1. tetragonal NaNbO3 in P4/mbm: DFT (PBE) (remark: doubtful) lowest optical-branch frequency at the BZ center (negative for an imaginary mode) -252.3 cm^-1
2. KSbO3 in R-3, +2.25% shear strain between [0001] and [11-20]: DFT (PBE) (remark: doubtful) directionally averaged hole effective mass (harmonic mean) 4.217 m_e
3. ThCo2 in Fd-3m: SevenNet-0 (machine-learned potential) lowest optical-branch frequency at the BZ center (negative for an imaginary mode) 77.38 cm^-1
4. ordered Cd0.75Zn0.25Se in P3m1, +4.5% uniaxial strain along [11-20]: SCAN electron effective mass m* 0.10 m_e
5. PdNi3Ag2Sn2 in Pm, +1.5% biaxial strain in the (010) plane, other dimensions held: revTPSS DOS within ~0.2 eV of EF 0.608 states/eV per atom
6. MnFePtNi in Pmmm, -2.4% biaxial strain in the (001) plane: DFT (PBEsol) net magnetic moment μ 0.0 μB/atom
7. Gd2HfCu9 in R-3m: PBE+U largest atomic spin magnetic moment 6.930 μ_B
8. PdMg4 in Ccce: rev-vdW-DF2 mean atomic volume 22 Å3/atom
9. Y6MoO12 in R-3: DFT (PBE) crystallographic density Dx 5.250 g cm⁻³, mean NN distance 2.103 angstrom, a 9.798 angstrom, unit cell dimension c 9.373 angstrom, mean Mo-site bond distance (CN = 6) 1.947 angstrom
10. Sb2Se2Te in R3m, +3% biaxial strain in the (0001) plane: PBE+D3(BJ) strain along the (0001) plane normal -3.269 %
11. Cd2TeSe in P-4m2: DFT (PBEsol) mean atomic volume 31 Å3/atom
12. θ-tantalum nitride: DFT (PBE) mean atomic volume 11 Å3/atom [lab value: volume 10.78 Å³/atom (diffraction)]
13. HfWSbP in Imm2, -2.4% biaxial strain in the (001) plane: DFT (PBEsol) DOS within ~0.2 eV of EF 0.182 states/eV per atom
14. MgSnS3 in P1: r2SCAN meta-GGA electron effective mass m* 0.99 m_e
15. Hf2ZrWC4 in C2/m, -1.5% biaxial strain in the (100) plane, other dimensions held: r2SCAN meta-GGA calculated band gap Eg 0.0 eV
16. Co7PtPd6 in P4/mmm, at 12 GPa: EAM (force field) mean atomic volume 12 Å3/atom